How well do first-principles methods describe YCd4O(BO3)3 (Cm)?

Volume: calculated: r2SCAN+D4 11.8 Å³/atom; GGA-PBEsol 11.78 Å³/atom; r²SCAN 11.9 Å³/atom; r2SCAN+D3 11.79 Å³/atom; GGA-PBE 12.3 Å³/atom; LAK 12.27 Å³/atom; PBE+D3 12.05 Å³/atom; LDA 11.37 Å³/atom; r2SCANh 11.82 Å³/atom; PBE0 11.93 Å³/atom; revTPSS 11.98 Å³/atom; rVV10 12.3 Å³/atom; HSE 11.94 Å³/atom; B3LYP 12.3 Å³/atom | lab: 11.94 Å³/atom (293 K, diffraction)